DFT results

| compound | symmetry | system | measured | theory | remark | result |
|---|---|---|---|---|---|---|
| Fe4STe3 | P4mm | - | - | DFT (r2SCAN) | doubtful: it includes the strain energy of another functional's geometry | enthalpy of formation -0.03 eV/atom |
| PdInSn | Amm2, #38 | on the lattice of CuInSn | - | DFT (PBE) | doubtful | D(E) averaged from about 0.2 eV below to about 0.2 eV above EF 0.493 states/eV per atom |
| SnPI | P3m1, #156 | - | - | vdW-DF2 | - | cell volume per atom 33.6 Å^3/atom |
| rock-salt LiCl | - | +1% biaxial strain in the (111) plane | unstrained LiCl (Fm-3m): volume 17.00 Å³/atom (diffraction) | SevenNet-0 (machine-learned potential) | - | cell volume per atom 17.2 Å^3/atom |
| Eu2AgCuAs2 | P-6m2, #187 | on the lattice of Eu2AgCuP2 | - | DFT (PBEsol) | doubtful | D(E) averaged from about 0.2 eV below to about 0.2 eV above EF 0.864 states/eV per atom; electron spin polarization in an energy window around EF 93.62 % |
| NbMoCSi | R3m, #160 | -1.2% biaxial strain in the (11-20) plane | - | DFT (r2SCAN) | - | cell volume per atom 13.5 Å^3/atom |
| HfSi5N8 | R-3m, #166 | - | - | PET-OMat-S (machine-learned potential) | - | min. optical phonon freq. at Γ (imag. as negative) 110.0 1/cm |
| KBBF (KBe2BO3F2) | R32 | -0.75% biaxial strain in the (0001) plane | - | DFT (PBE) | - | hole effective mass mh* harmonically averaged over directions 2.395 m_0; E(ε) − E(0) 1.239 meV per atom; average in-plane stress (tensile positive) -1.918 GPa |
| SnGe2Se3 | C2/m, #12 | +2.25% biaxial strain in the (010) plane, other dimensions held | - | DFT-LDA | - | computed energy band gap 0.00 eV |
| KScZr2O6 | Amm2, #38 | - | - | r2SCAN0 | - | computed energy band gap 6.18 eV |
| BaSiSO6 | F-43m, #216 | - | - | DFT (PBE) | without LO-TO splitting | highest Γ-point phonon frequency 587 1/cm |
| IrCo | R-3m, #166 | -2.4% biaxial strain in the (0001) plane | - | WC | - | computed energy band gap 0.00 eV |